Computed values

Crystal & Space group & Theory & Modulus of rigidity (G) [GPa] & Young's modulus [GPa] & expt. \\
\hline
Ni2O3 & R-3c & DFT-r2SCAN & 86 & 229 & - \\
zinc-blende MnSe & F-43m & r²SCAN+rVV10 & 14 & 39 & - \\
Bi3NaS5 & C2/m & r²SCAN+rVV10 & 25 & 61 & - \\
WLaB4 & Pbam & DFT-r2SCAN & 177 & 411 & - \\
SrPtAg4 & P-6m2 & DFT-PBEsol & 39 & 103 & - \\
CdSbAs & I2_12_12_1 & DFT-r2SCAN & 20 & 50 & - \\
YbLa4Si3O13 & P6_3 & DFT-r2SCAN & 53 & 140 & - \\
Ni12B3P & Pm & DFT-PBEsol & 78 & 212 & - \\
Cs4In4O7 & C2 & r²SCAN+rVV10 & 19 & 51 & - \\
LaFeC2 & Amm2 & DFT-r2SCAN & 82 & 203 & - \\
CuRbO & Cmcm & r²SCAN+U & 9 & 25 & - \\
CoMnP4 & P2_12_12 & DFT-r2SCAN & 154 & 360 & - \\
WO3 & R3m & DFT-r2SCAN & 33 & 93 & - \\
ZnHgSe2 & I-42d & DFT-r2SCAN & 21 & 56 & - \\
Cu2O4Se & P2_1/c & r²SCAN+U & 30 & 78 & - \\
Mg2Cu3SbO6 & R-3c & DFT-r2SCAN & 55 & 144 & - \\
Os6V2C & P-3m1 & DFT-r2SCAN & 226 & 565 & - \\
Nb2Cu3O8 & P-1 & r²SCAN+U & 55 & 143 & - \\
NiCuAl3 & P-3m1 & DFT-r2SCAN & 95 & 230 & - \\
spinel CdAl2O4 & Fd-3m & DFT-r2SCAN & 72 & 191 & - \\
lithium niobite (NbLiO2) & - & r²SCAN+rVV10 & 116 & 284 & - \\
ReMoB4 & P-6m2 & DFT-r2SCAN & 259 & 614 & - \\
Mg6NO10H7F4 & P2_1 & r²SCAN+rVV10 & 26 & 67 & - \\
CuSbTeSe & R3m & DFT-PBEsol & 17 & 46 & - \\
BiInSe2 & R-3m & DFT-r2SCAN & 22 & 56 & - \\
Nb2B2C & P-3m1 & DFT-r2SCAN & 214 & 520 & - \\
NaZr2P3O12 & R-3c & r²SCAN+rVV10 & 49 & 126 & - \\
CrB2 & R-3m & DFT-r2SCAN & 251 & 579 & CrB2 (P6/mmm): shear modulus 175 GPa (single crystal, 300 K, rectangular parallelepiped resonance), Young's modulus 540 GPa \\
Bi6PoTe2 & P-3m1 & r²SCAN+D4 & 24 & 58 & - \\
HgTe4 & P3_121 & r²SCAN+rVV10 & 16 & 38 & - \\
Ta3HfGe4As3Se & P4mm & DFT-r2SCAN & 96 & 235 & - \\
ZrO(SeO3) & Pnma & DFT-r2SCAN & 36 & 90 & - \\